cubic Fe7Pt in Im-3m, in the unit cell of Fe7Ni
functional: r²SCAN
net magnetic moment: 2.42 μB/atom

orthorhombic Zn2GeO4 in Cmc21
functional: r2SCAN+D3(BJ)
remark: doubtful: it includes the strain energy of another functional's geometry
formation energy: -1.66 eV/atom

tetragonal ordered Mg0.5Hg0.25Zn0.25Te in P-4m2
functional: MS2
remark: doubtful: it includes the strain energy of another functional's geometry
formation energy: -0.60 eV/atom

hexagonal LuIr in P63/mmc, uniaxial strain ∥ [0001]: -2.4%
functional: HSE
volume: 21.5 Å³/atom
lab value: unstrained LuIr (Pm-3m): volume 18.50 Å³/atom (diffraction)

tetragonal Hf4SnPbAs6 in I-42m, under biaxial strain of +1.6% in the (100) plane
functional: GGA-PBEsol
remark: doubtful
density of states within about 0.4 eV of the Fermi level: 0.408 states/eV per atom
energy relative to the unstrained cell: 8.308 meV/atom

cubic YMg3Pt4Sb4 in P-43m
functional: DFT-LDA
remark: doubtful
density of states within about 0.4 eV of the Fermi level: 0.351 states/eV per atom
energy of mixing from MgPtSb and YPtSb in the F-43m structure: 21.18 meV/atom

orthorhombic V2CuGa in Pmmm
functional: HSE
volume: 13.0 Å³/atom

BeO in I4/m
functional: MACE-MPA-0 (machine-learned potential)
volume: 8.1 Å³/atom
lab value: BeO (P63mc): volume 6.90 Å³/atom (diffraction)

Rh2PdAuNi4Ge4 in I4mm, +0.8% biaxial strain in the (001) plane
functional: BLYP
theoretical band gap: 0.00 eV

orthorhombic V2Cu in Fmmm
functional: PET-MAD-S 1.6 (machine-learned potential)
bulk modulus: 162 GPa

trigonal Ba2SeH2 in P-3m1, under 4 GPa pressure
functional: GGA-PBEsol
remark: without LO-TO splitting
highest zone-center phonon frequency: 808 cm-1

tetragonal AlB4N5 in I-4m2
functional: r²SCAN
remark: without LO-TO splitting
highest zone-center phonon frequency: 1213 cm-1